First-principles data

crystal  space group  system  theory  remark  result  expt.
IrNi2RuSi4Zr2  C222, orthorhombic  -  PET-OMat-S (machine-learned potential)  -  enthalpy of formation -0.8 eV atom⁻¹  -
HgSe2Zn  P63mc, hexagonal  -  PET-MAD-S 1.6 (machine-learned potential)  -  volume per atom 26 Å3/atom  -
N2WZr  P-6, hexagonal  -1.5% (10-10) biaxial strain, out-of-plane dimension fixed  AM05  -  mean density of states in a window of roughly ±0.4 eV centred on E_F 0.147 states/eV per atom; energy relative to the unstrained structure 12.20 meV atom⁻¹; average in-plane stress (σ_xx + σ_yy)/2 (tensile > 0) -11.72 GPa  -
ZnCuO2  P4mm  on the lattice of ZnSnO2  PBEsol  doubtful  mean density of states in a window of roughly ±0.2 eV centred on E_F 0.266 states/eV per atom  -
HfO4Si  Cmmm, orthorhombic  -  r²SCAN  -  enthalpy of formation -3.2 eV atom⁻¹  HfO4Si (I41/amd): formation enthalpy -2050 kJ/mol (powder, 298 K, drop solution calorimetry)
As3Ga2In4Sb3  Cm, monoclinic  -  PET-OMAD-S (machine-learned potential)  -  lowest ω_opt(Γ) (< 0 if imaginary) 35.39 cm⁻¹  -
Al3As3InSb  R3m, rhombohedral  -  MACE-MPA-0 (machine-learned potential)  -  compression modulus 61 GPa  -
cubic O3SrTi  -  uniaxial strain ε = -1% along [001]  vdW-DF  doubtful  reciprocal of the direction-averaged inverse hole effective mass 1.225 m0  -
Mg4HfTiO8  C2/m  -  r²SCAN  -  volume per atom 11 Å3/atom  -
Se3Te5Ti4  Pm, monoclinic  -  rev-vdW-DF2  -  enthalpy of formation -0.9 eV atom⁻¹  -
N2NbZr  Imma, orthorhombic  -  r²SCAN  -  volume per atom 11 Å3/atom  -
HfZrO4  Pmmn  -  PBE  doubtful  reciprocal of the direction-averaged inverse hole effective mass 1.273 m0  -
CdGa3InMgO8  R3m, rhombohedral  -  PBE0@PBE  -  calculated lowest direct bandgap 4.255 eV  -
WMoO6  P4mm  -2.4% biaxial strain in the (001) plane  HSE06@PBE  -  calculated band gap E_g 1.8 eV  -
zircon-type O4PSc  I41/amd, tetragonal  uniaxial strain ε = +1.5% along [110]  PBE  doubtful  effective mass of electrons 2.50 m0  -
AlAsNi2  Pmc21, orthorhombic  -2% biaxial strain parallel to (010)  PBE  -  unit-cell edge length a 3.523 angstrom; b-axis lattice constant 5.836 angstrom; cell length c 5.212 angstrom; calculated density 6.798 g/cc; average nearest-neighbour interatomic distance 2.354 angstrom; shortest Al–X distance (X in the first shell) 2.394 angstrom  -
PtSiTi  Pnma, orthorhombic  +1% biaxial strain parallel to (010)  PBEsol  -  maximum distance from Si to its first-shell neighbors 2.755 angstrom; lattice strain perpendicular to the (010) planes -0.969 %  -
Si2TiZr  Pmc21, orthorhombic  -1.2% biaxial strain parallel to (001)  PBEsol  -  unit-cell edge length a 3.656 angstrom; b-axis lattice constant 5.077 angstrom; cell length c 6.812 angstrom; calculated density 5.129 g/cc; average nearest-neighbour interatomic distance 2.511 angstrom; shortest Si–X distance (X in the first shell) 2.401 angstrom  -
stannite-type Cu2S4SnZn  -  -  r²SCAN  -  enthalpy of formation -0.6 eV atom⁻¹  Cu2S4SnZn (I-4): formation enthalpy -468 kJ/mol (at 298 K, by reaction calorimetry from simple sulphides)
C4Hf3PSc2  R3m, rhombohedral  -  MACE-MPA-0 (machine-learned potential)  -  volume per atom 14 Å3/atom  -
TiNiSi4  P2/c  at 10 GPa  MACE-MPA-0 (machine-learned potential)  -  volume per atom 12 Å3/atom  -
Ir4LaSc  F-43m, cubic  -  PBEsol  -  calculated band gap E_g 0.0 eV  -
HfNbS8Zr2  Pmm2, orthorhombic  -  PBEsol  -  volume per atom 19 Å3/atom  -
MgSO4  Cmcm  -2.25% uniaxial strain along [010], other dimensions held  SCAN  -  effective mass of electrons 0.49 m0  -
CF5Y3  P-62m, hexagonal  -  PBEsol  -  volume per atom 14 Å3/atom  -
HfO6Pb2Zr  Pmm2, orthorhombic  -  PBE  doubtful  reciprocal of the direction-averaged inverse hole effective mass 0.611 m0  -
thortveitite (Sc2Si2O7)  C2/m  -3% biaxial strain in the (001) plane  PBEsol  -  energy relative to the unstrained structure 16.31 meV atom⁻¹; average in-plane stress (σ_xx + σ_yy)/2 (tensile > 0) -7.461 GPa  -
MnSnNSb  P3m1  -  PBE  -  average Fermi velocity 3.659 10⁵ m/s; largest atomic spin magnetic moment 2.958 μ_B  -
PbS  Fm-3m  on the lattice of PbSe  PBE  -  average nearest-neighbour interatomic distance 3.109 angstrom; mean distance between the sulfur site and the 6 closest atoms 3.109 angstrom  -
Mg2O4SnZn  I4mm, tetragonal  at p = 4 GPa  PBEsol  -  unit-cell edge length a 3.046 angstrom; cell length c 19.30 angstrom; calculated density 5.500 g/cc; average nearest-neighbour interatomic distance 2.060 angstrom; shortest Zn–X distance (X in the first shell) 1.967 angstrom; maximum distance from Zn to its first-shell neighbors 2.163 angstrom  -
hcp Ru  P63/mmc  at 10 GPa  PBE  -  volume per atom 13 Å3/atom  Ru (P63/mmc) at ambient pressure: volume 13.55 Å³/atom (diffraction)
HfPtS4  P2/m, monoclinic  +0.8% biaxial strain parallel to (001)  GLLB-SC  -  reciprocal of the direction-averaged inverse hole effective mass 0.577 m0  -